Computed values

crystal & symmetry & case & theory & remark & result & measured \\
\hline
W2Ru & I4/mmm & - & r²SCAN & - & electronic density of states near the Fermi level (within about 0.2 eV) 1.039 states/eV per atom; average Fermi velocity 4.342 10⁵ m/s & - \\
tetragonal WPBi & #139 & - & r²SCAN & doubtful: it includes the strain energy of another functional's geometry & formation energy from the elements 0.0 eV/atom & - \\
cubic Mn$_3$Se$_4$ & #227 & - & SevenNet-0 (machine-learned potential) & not the ground state; without LO-TO splitting & highest-frequency Γ mode without LO–TO splitting 238 cm-1 & - \\
orthorhombic Nb$_5$Ir$_7$ & #25 & ε$_{biax}$ = +3.6% in the (001) plane & r²SCAN & - & electronic density of states near the Fermi level (within about 0.4 eV) 0.750 states/eV per atom; ΔE vs. the undeformed cell 44.61 meV/atom; mean biaxial stress (tension positive) 7.349 GPa & - \\
tetragonal TiNb$_2$WCo$_2$ & #107 & ε$_{biax}$ = +1.5% in the (001) plane & r²SCAN & - & strain component in the direction normal to (001) -1.153 % & - \\
tetragonal V$_2$MoGe$_2$ & #127 & - & HSE06 & without LO-TO splitting & highest-frequency Γ mode without LO–TO splitting 342 cm-1 & - \\
monoclinic As$_4$SSe$_5$ & #12 & - & LDA & - & electronic density of states near the Fermi level (within about 0.2 eV) 0.164 states/eV per atom & - \\
tetragonal MnFeAu$_4$Ga$_2$ & #123 & at the lattice parameters of MnFePt$_4$Ga$_2$ & r²SCAN & - & calculated bandgap 0.0 eV & - \\
2H-tantalum diselenide & #194 & under uniaxial strain of -1.2% in the [1$\bar{1}$00] direction & r2SCAN+D3(BJ) & - & lattice constant c 12.99 Å; D$_{calc}$ 8.486 g/cc; ⟨d$_{NN}$⟩ 2.581 Å; shortest bond length from Se to its first coordination sphere 2.581 Å; d$_{max}$ from Se to its first coordination shell 2.592 Å; mean transverse strain ε$_{trans}$ 0.263 % & unstrained TaSe2 (2H, P63/mmc): density 8.66 g/cm³; unstrained TaSe2 (P63/mmc): a = 3.437, c = 12.8 Å (powder XRD) \\
tetragonal Hf$_3$SiO$_8$ & #121 & - & vdW-DF & - & mean atomic volume 11 A^3/atom & - \\
La4AsTe3 & Cmmm & - & HSE12s & - & calculated bandgap 0.0 eV & - \\
anticotunnite magnesium germanide & - & - & AM05 & - & electronic density of states near the Fermi level (within about 0.4 eV) 0.223 states/eV per atom & - \\